Simulation summary

formula, space group, system, functional, remark, result, expt.
PdAgO3, "Cmmm, #65", "carbon-on-oxygen substitution (3-fold site), 1 out of 18", LDA, -, electronic density of states near the Fermi level (within about 0.4 eV) 0.376 states/eV per atom, -
Sc4Pt2AuAg, "R-3m, #166", "neutral platinum on the gold site, 32-atom cell, chemical potentials of the pure elements", HSE06, doubtful: it includes the strain energy of another functional's geometry, E_form -1.2 eV, -
(11-20) MoAlN2 surface, "P3m1, #156", slab thickness = 7.5 Å, r2SCAN+SOC, -, electronic density of states near the Fermi level (within about 0.2 eV) 0.154 states/eV per atom, -
TiRhCuSn, F-43m, -, r²SCAN, -, a 6.261 Å, -
(010) ScBiO3 surface, "P21/c, #14", slab thickness = 11.1 Å, HSE06, -, CBM depth below vacuum 3.0 eV, -
ordered Mg0.5Zn0.5Se, "Cmmm, #65", -, WC, -, average electron effective mass 0.15 m_e, -
Co2NiCu, "R3m, #160", -, PBEsol, -, a 2.461 Å; lattice parameter c 24.26 Å; D_calc 9.402 g/cm3; nearest-neighbor distance averaged over all atoms 2.430 Å; minimum atomic pair distance r_min 2.403 Å, -
Ti2W2AlC3, "P-6m2, #187", "cadmium-on-aluminum substitution (next to 6 Al and 6 W), 25% Cd doping", r2SCAN+rVV10, -, electronic density of states near the Fermi level (within about 0.4 eV) 0.448 states/eV per atom, -
(001) monoclinic FeAsO4 surface, -, slab thickness = 11.0 Å, r²SCAN, not the ground state, nearest-neighbor distance averaged over all atoms 1.708 Å; slab thickness between the outermost nuclei 10.14 Å; minimum atomic pair distance r_min 1.622 Å, -
La2Ir4ZnGe3, "P-4m2, #115", -, LDA, -, electronic density of states near the Fermi level (within about 0.4 eV) 0.551 states/eV per atom, -
(100) ZrNiCuSi2 surface, "I-4m2, #119", slab thickness = 7.4 Å, PBEsol, -, surface energy γ 2.4 J m-2, -
SrCuScN, "P4/nmm, #129", -, r²SCAN, -, electronic density of states near the Fermi level (within about 0.4 eV) 0.346 states/eV per atom, -
Hf4TaNbSe6Te6, "P1, #1", -, r²SCAN, -, electronic density of states near the Fermi level (within about 0.4 eV) 0.390 states/eV per atom, -
RbGeSbBr6, "P312, #149", "neutral rubidium interstitial, simulation box of 27 atoms", HSE06, doubtful: the cell's symmetry or starting geometry may have kept it from a lower structure, largest host-atom relaxation distance 0.515 Å, -
Ag5ZnSb, "P4/mmm, #123", "indium-on-zinc substitution, 25% In doping", PBEsol, doubtful, electronic density of states near the Fermi level (within about 0.4 eV) 0.325 states/eV per atom, -
MgSc3Au2, "P4/mmm, #123", "neutral magnesium on the scandium site (14-fold site), simulation box of 54 atoms", HSE12s, -, electronic density of states near the Fermi level (within about 0.4 eV) 0.575 states/eV per atom, -
RbNaHgF6, P312, "(11-20) surface, 8.8 Å film", r2SCAN+SOC, "doubtful: the cells may differ in a second way, such as a distortion that only some of them made, so their differences needn't come from the stated change", theoretical bandgap 0.2 eV, -
TaRuSi, "P21/m, #11", -, r²SCAN, -, formation energy from the elements -0.7 eV per atom, -
InGa3Al4As8, "Pm, #6", -, r²SCAN, -, a 6.986 Å; lattice constant b 4.041 Å; lattice parameter c 13.31 Å, -
(10-10) CoSb2O6 surface, "P-31m, #162", slab thickness = 9.0 Å, r²SCAN, not the ground state, theoretical bandgap 1.0 eV, "bulk CoSb2O6 (P42/mnm): optical gap = 1.82 eV (powder, UV-visible spectroscopy)"
ZrS2, R-3m, "sheet, 2 layers", HSE06+D3, -, average electron effective mass 0.48 m_e, -
A15 V3Ni, -, "zirconium-on-vanadium substitution, 1 out of 24", r2SCAN+SOC, doubtful: it includes the strain energy of another functional's geometry, substitutional energy 0.8 eV, -
(11-20) ordered Mg1.5Zn1.5La surface, "R3m, #160", slab thickness = 10.0 Å, WC, -, electron work function 2.7 eV, -
La2Nb2O5S2, "I4/mmm, #139", "neutral niobium monovacancy, 33-atom cell, chemical potentials of the pure elements", optB88-vdW, doubtful: it includes the strain energy of another functional's geometry, E_form 1.2 eV, -
Sr2WAgO6, C2/m, "neutral O vacancy (next to 1 W), 30-atom cell, from the pure elements", PBEsol, -, E_form 1.5 eV, -
In2GaP3, "P21, #4", "cadmium-on-indium substitution (site 2 of 2), 1 out of 8", r²SCAN, -, "a 3.999 Å; lattice constant b 6.686 Å; lattice parameter c 10.84 Å; ⟨d_NN⟩ (dopant site, 4-fold coordination) 2.537 Å; relative variation of the volume per atom -0.328 %", -
(101) NiAu2Zn3 surface, "P4/mmm, #123", slab thickness = 8.6 Å, r2SCAN+rVV10, -, surface energy γ 1.5 J m-2, -
BaMgAu, P-6m2, "Sr substituting for Ba, 1 in 8", PBEsol, -, substitutional energy -0.1 eV, -
fergusonite LuTaO4, "C2/c, #15", "zinc-on-tantalum substitution, 1 out of 4", r2SCAN+rVV10, -, substitutional energy 11.4 eV, -
Mg3Cd3S4Te2, "Cm, #8", "neutral magnesium interstitial, simulation box of 36 atoms", HSE06, doubtful, total spin moment per cell 0.224 μB; maximum spin magnetic moment on a single atom 0.034 μB, -
RbPd2F5, Imma, "neutral Rb vacancy, 32-atom cell", HSE06, "doubtful: the run may have ended in a false, metastable or unconverged electronic or spin state", electronic density of states near the Fermi level (within about 0.4 eV) 0.251 states/eV per atom, -
ordered LaIn0.2Al0.8, "P4/mmm, #123", "lead-on-aluminum substitution (site 2 of 2), 1 out of 16", rMS-RPBEl, doubtful: it includes the strain energy of another functional's geometry, substitutional energy -0.4 eV, -